With DFT (r2SCAN), we obtain for Ba4CuAuSi6 (space group Fmm2) a DOS within ~0.4 eV of E_F of 0.307 states/eV per atom, a shear modulus (VRH average) of 43.61 GPa, a Young's modulus E in the Hill approximation of 105.4 GPa, a ν_H of 0.209, a longitudinal sound velocity v_l (polycrystalline) of 4.750 km/s and a shear sound speed (polycrystalline) of 2.882 km/s.
Measurements on MgTe (P63mc) at ambient pressure find a volume of 32.42 Å³/atom (diffraction). Calculations on zinc-blende MgTe (at 3 GPa) with SevenNet-0 (machine-learned potential) yield a mean atomic volume of 32 Å^3/atom.
Calculations on ZrTiPd2Cu2Al2 (space group P-4m2) with DFT (r2SCAN) yield a ΔH_f of -0.6 eV per atom.
Calculations on Ca3Ag4In2 (space group C2/m) (-2.4% uniaxial strain along [100]) with DFT (PBEsol) yield a mean atomic volume of 23 Å^3/atom.
With DFT (PBEsol), we obtain for BaSr2CaSb2O (space group I4mm) a mean atomic volume of 30 Å^3/atom.
Calculations on Pd3Al (space group Pm-3m) with hybrid DFT (HSE06) yield a mean atomic volume of 15 Å^3/atom.
Calculations on Pb3ZnS4 (space group Pmn21) with DFT (PBEsol) yield a computed E_gap of 0.8 eV.
With r2SCAN+D3(BJ), we obtain for Sn2Pt3S5Se5 (space group P3m1) a mean atomic volume of 22 Å^3/atom.
Calculations on rock-salt InP (space group Fm-3m) with rSCAN yield a DOS within ~0.2 eV of E_F of 0.506 states/eV per atom and a Fermi velocity averaged over the Fermi surface of 7.007 10⁵ m/s.
Calculations on TeS (space group P6_3mc) with WC (remark: doubtful: it includes the strain energy of another functional's geometry) yield an energy difference ΔE with respect to the P1 phase of 418.7 meV per atom.
With hybrid DFT (HSE06), we obtain for infinite-layer GdNiO2 a shear sound speed (polycrystalline) of 2.877 km/s and a θ_D from the mean sound velocity of 418.6 K.
Calculations on AgAuZnSiS4 (space group I-4) with GLLB-SC (remark: doubtful) yield a directional harmonic mean hole mass ⟨1/m_h*⟩⁻¹ of 1.025 m_e.